VCo4Ga3 (I4/mmm), (100) surface, 10.0 Å film by DFT-r2SCAN (remark: doubtful: the cell isn't fully relaxed) → electronic density of states near the Fermi level (within about 0.2 eV) 0.500 states/eV per atom, spin polarisation of the electronic states near the Fermi level 0.30 %, largest single-site spin moment (m_max) 1.241 μ_B
Fe5Pt2Pd2Ni (P4mm) by EAM (force field) (remark: without LO-TO splitting) → top zone-centre optical mode 287 cm⁻¹
intermetallic Ba4Ca5 (I4/mmm), neutral native Ca interstitial, 27-atom supercell, Ca-rich conditions by DFT-HSE06 (remark: doubtful: it includes the strain energy of another functional's geometry) → ΔE_f 1.49 eV
BaCoP2O7 (P-1), Ge atom occupying a P lattice site (site 1 of 2), 1 out of 12 by DFT-HSE06 → calculated HOMO-LUMO energy gap ΔE_HL 0.780 eV, net μ_spin per cell 19 μ_B, largest single-site spin moment (m_max) 3.108 μ_B
perovskite SrHfS3 (Pnma), Pb atom occupying a Sr lattice site, 1 out of 8 by SCAN+rVV10 (remark: doubtful: it includes the strain energy of another functional's geometry) → substitutional energy 4.10 eV
HfO2 (C2/m), (100) surface, 5.2 Å film by DFT-HSE06 → calculated direct band gap 5.576 eV; vs lab value: bulk HfO2 (phase not stated): smallest direct gap = 5.9 eV
hafnium cobalt phosphide (HfCoP) (Pnma), neutral Hf on the Co site, 24-atom supercell, elemental reference states by DFT-r2SCAN → ΔE_f 2.87 eV
barium gold tin antimonide (BaAu2SnSb) (I-4m2), (100) face, film 7.1 angstroms in thickness by DFT (LDA) → electronic density of states near the Fermi level (within about 0.2 eV) 0.527 states/eV per atom
La6SbTe3S2(010) slab (C2/m), film 6.5 angstroms in thickness by PET-OMat-S (machine-learned potential) → specific surface energy 0.76 J/m²
Sc2AsSb (C2/m) by DFT-HSE06 → volume per atom 22.7 Å³ per atom
Nb4InGaB2 (P-6m2), neutral Ga-on-In antisite, 32-atom cell, from the pure elements by DFT-r2SCAN → ΔE_f -0.07 eV
manganese iron germanide (MnFe2Ge3) (Cmmm) by BEEF-vdW → electronic density of states near the Fermi level (within about 0.4 eV) 0.683 states/eV per atom, spin polarisation of the electronic states near the Fermi level -35.40 %, largest single-site spin moment (m_max) 2.073 μ_B
calcium nickel oxide (CaNi4O8) (R-3m), Sb atom occupying a Ni lattice site (site 1 of 2), dopant: Sb, 25% by DFT-PBEsol → electronic density of states near the Fermi level (within about 0.4 eV) 0.210 states/eV per atom, spin polarisation of the electronic states near the Fermi level 43.63 %, net μ_spin per cell 3 μ_B, largest single-site spin moment (m_max) 0.712 μ_B
1T-NbS2 (P-3m1), Pt atom occupying a Nb lattice site, 1 out of 9 by r²SCAN+D3(BJ) → electronic density of states near the Fermi level (within about 0.4 eV) 0.470 states/eV per atom
yttrium chromium manganese oxide (Y2CrMnO6) (P21/c), neutral missing Y atom, 40-atom supercell, elemental reference states by DFT-r2SCAN (remark: not the ground state) → ΔE_f 8.50 eV
scandium zinc oxide (Sc2ZnO4) (R3m), neutral Zn on the Sc site (4-fold site), 28-atom simulation cell by RS-DDH → calculated largest gap near E_F 4.298 eV, calculated HOMO-LUMO energy gap ΔE_HL 0.000 eV, net μ_spin per cell 1 μ_B, largest single-site spin moment (m_max) 0.155 μ_B
Sr4SiGeO8 (Cmmm) by DFT-HSE06 → crystallographic density D_x 5.512 g/cm^3, avg. NN distance r_NN 2.037 Å, unit cell dimension a 5.326 Å, length of lattice vector b 12.30 Å, c lattice constant 5.326 Å, Si–neighbour distance averaged over the 6 closest atoms 1.824 Å
α-MoB2 by DFT-r2SCAN → electronic density of states near the Fermi level (within about 0.4 eV) 0.481 states/eV per atom
hafnium iron nitride (Hf3FeN) (Cmcm) by DFT-r2SCAN → electronic density of states near the Fermi level (within about 0.4 eV) 0.562 states/eV per atom
intermetallic Ca6Pt5Ag(010) slab (Cmmm), film 14.6 angstroms in thickness by DFT-r2SCAN → avg. NN distance r_NN 2.942 Å, film thickness t from the outermost nuclear positions 12.66 Å, minimum atomic pair distance r_min 2.861 Å
BiGaO3 (R-3), (11-20) surface, 10.3 Å film by DFT (LDA) → electron affinity χ 3.48 eV
francium niobium fluoride (FrNbF6) (R-3), (11-20) face, film 12.2 angstroms in thickness by TM (remark: doubtful: it includes the strain energy of another functional's geometry) → specific surface energy 0.12 J/m²
CaH2 (Fm-3m) by DFT-PBEsol → volume per atom 12.9 Å³ per atom; vs lab value: CaH2 (Pnma): volume = 12.23 Å³/atom (293 K, diffraction)
hafnium titanium tin sulfide (HfTiSnS6) (Cm), neutral F interstitial, 27-atom supercell, elemental reference states by rVV10 → ΔE_f -2.22 eV